Computed values

Compound	Symmetry	System	Method	Remark	Result	experiment
V₂Cs₂Br₅Cl	Amm2	-	PBEsol+DMFT	not the ground state	largest lasting magnetic moment of any d shell in the paramagnetic regime 2.967 Bohr magnetons; largest unscreened (instantaneous) d-shell local moment 3.048 Bohr magnetons	-
AuAg₂Pd₆Mg₃	C2/m	+1.6% biaxial strain parallel to (001), zero out-of-plane strain	DFT-HSE06	-	average DOS within approximately ±0.4 eV of the Fermi level 0.215 states/eV per atom; energy relative to the unstrained structure 6.892 meV atom⁻¹; ⟨σ_∥⟩ (tension positive) 4.119 GPa	-
Cd2HgZnS4	P-4m2	-	DFT-PBEsol	-	lowest optical phonon frequency at Γ (imaginary shown as negative) 27.11 cm-1	-
Au₄ScY	C2/m	-	DFT-r2SCAN	-	calculated band gap 0.00 eV	-
KNa2TlBr2Cl2	P2/m	-	PBEsol+D3	-	enthalpy of formation -1.83 eV per atom	-
zinc-blende SiC	-	-	GFN1-xTB (tight binding)	without LO-TO splitting	highest optical phonon frequency at Γ 687 cm-1	highest zone-centre phonon = 797.5 cm⁻¹ (3C (zinc blende), 292 K, FTIR reflectance)
SiTe	Cmc21	-	rVV10	-	lowest optical phonon frequency at Γ (imaginary shown as negative) 56.63 cm-1	-
Al7P6As	R3m	-	PET-MAD-S 1.6 (machine-learned potential)	without LO-TO splitting	highest optical phonon frequency at Γ 481 cm-1	-
NbLaMg₂O₆	R3	-	SevenNet-0 (machine-learned potential)	-	enthalpy of formation -2.87 eV per atom	-
SnNiO₂	P6₃/mmc	-	BLYP	not the ground state	average DOS within approximately ±0.2 eV of the Fermi level 0.622 states/eV per atom; near-E_F spin polarization 71.10 %; maximum local spin moment 1.197 Bohr magnetons	-
La₃P₂O	Immm	-	DFT-HSE06	without LO-TO splitting	highest optical phonon frequency at Γ 294 cm-1	-
Ni₂As	P4/nmm	-	PET-OMat-S (machine-learned potential)	-	lowest optical phonon frequency at Γ (imaginary shown as negative) 66.98 cm-1	-